Computed values

crystal	space group	system	theory	remark	result	measured
Ni2GeO4	Fd-3m	Sn substituting for Ni, 6.25% Sn	DFT (PBEsol)	-	net spin moment of the cell 28.07 μB; largest spin moment on one atom 1.529 μB	-
Zn$_{4}$Mg$_{2}$S$_{3}$Se$_{3}$	Pm, monoclinic	Br$_{Se}$ defect (site 3 of 3), 1 in 6	mTASK	-	calculated widest gap near the Fermi level 3.587 eV; calculated gap between filled and empty levels 0.000 eV	-
Ti$_{2}$Si$_{3}$	Fmmm, orthorhombic	neutral Vac$_{Si}$ defect (site 1 of 2), 30-atom cell	r2SCAN meta-GGA	-	mean outward shift of the defect site's first shell of neighbours -0.028 Å; largest shift of a host atom 0.299 Å	-
Ga$_{5}$PAs$_{2}$Sb$_{2}$ (100)	I-4m2, tetragonal	6.2 Å film	DFT (PBEsol)	-	surface energy 0.66 J/m2	-
AgPd$_{2}$Sc$_{4}$	R-3m, rhombohedral	-	DFT (PBEsol)	without LO-TO splitting	highest zone-center phonon 235 cm-1	-
ZrCuSi	Pnma	Zn substituting for Cu, 1 in 8	r²SCAN+SOC	-	density of states within about 0.4 eV of the Fermi level 0.394 states/eV per atom	-
In$_{2}$AuCa (010)	Cmcm, orthorhombic	10.8 Å film	r2SCAN meta-GGA	doubtful	density of states within about 0.2 eV of the Fermi level 0.346 states/eV per atom	-
6R-TaS$_{2}$	-	C$_{S}$ defect (site 3 of 4), 1 in 16	vdW-DF2	-	substitution energy 2.70 eV	-
TeAsI	C2/m	neutral Li interstitial, 36-atom cell, from the pure elements	rVV10	doubtful	formation energy -1.25 eV	-
In$_{3}$MgBa	I4mm, tetragonal	neutral Vac$_{In}$ defect (5-fold site), 25-atom cell	AM05	-	density of states within about 0.4 eV of the Fermi level 0.453 states/eV per atom	-
Fe2Pd6Ag	C2/m	(100) surface, 8.1 Å film	DFT (PBEsol)	-	work function 4.68 eV	-
Cd$_{3}$BeTe$_{4}$ (100)	I-42m, tetragonal	6.3 Å film	r2SCAN meta-GGA	-	surface energy 0.72 J/m2	-
AlTi$_{4}$SiN$_{2}$	P-6m2, hexagonal	-	MVS	-	density of states within about 0.4 eV of the Fermi level 0.424 states/eV per atom	-
PbCdSnTe3	Imm2	(100) surface, 8.8 Å film	vdW-DF2	-	ionization potential 4.88 eV	-
Al$_{3}$InAsSb$_{3}$ (010)	Cm, monoclinic	6.5 Å film	HSE06 hybrid DFT	-	mean distance to the nearest neighbour 2.583 Å; distance between the film's outermost nuclei 5.146 Å; shortest distance between two atoms 2.432 Å	-
PbInClI$_{2}$	-	Te$_{I}$ defect in a sheet, 25% Te	sX-LDA	doubtful	calculated widest gap near the Fermi level 0.637 eV; net spin moment of the cell 0.333 μB; largest spin moment on one atom 0.104 μB	-
Cd$_{2}$MgSe$_{2}$Te	P3m1, trigonal	-	HSE06 hybrid DFT	-	lattice constant a 4.401 Å; lattice constant c 10.76 Å; density 4.919 g/cm³; mean distance to the nearest neighbour 2.650 Å; shortest distance between two atoms 2.573 Å	-
OsNaO$_{3}$	Pnma, orthorhombic	-	TM	-	calculated band gap 0.00 eV	band gap = 0.1 eV (extrapolated to 0 K, by optical conductivity)
AlCd$_{2}$AgS$_{4}$	Ama2, orthorhombic	-	HSE06 hybrid DFT	-	volume 23.5 Å³/atom	-
GaF$_{3}$	R-3m, rhombohedral	-	DFT (PBEsol)	-	electron effective mass 0.39 m_e	-
AgCr$_{2}$S$_{4}$	I4$_{1}$/amd, tetragonal	-	DFT (PBEsol)	-	lattice constant a 7.057 Å; lattice constant c 9.966 Å	-
Mo$_{5}$Sc (010)	Cmmm, orthorhombic	9.6 Å film	HSE06 hybrid DFT	-	calculated band gap 0.00 eV	-
La2ZnVO6	R-3	neutral V-on-La antisite, 30-atom cell, from the pure elements	AM05	doubtful: it includes the strain energy of another functional's geometry	formation energy 4.82 eV	-
Ti2Cr2CN3	R-3m	neutral Cr vacancy, 32-atom cell	HISS	-	net spin moment of the cell 15.23 μB; largest spin moment on one atom 2.602 μB	-